Calculated properties

compound, symmetry, case, functional, result, lab value
Sr4MgAg, P4/mmm, -, DFT-PBEsol, resistivity ρ at 300 K 27.9 uOhm cm, -
CoSi2, I4/mcm, at 3 GPa, DFT-PBEsol, volume per atom 11.6 Å3/atom, CoSi2 (Fm-3m) at ambient pressure: volume = 12.87 Å³/atom (diffraction)
SrN3F, "P21/m, No. 11", -, r²SCAN+D3(BJ), heat of formation -1.45 eV/atom, -
NbSTe, "P3m1, No. 156", -, N12, mean density of states in a window of roughly ±0.2 eV centred on EF 0.817 states/eV per atom, -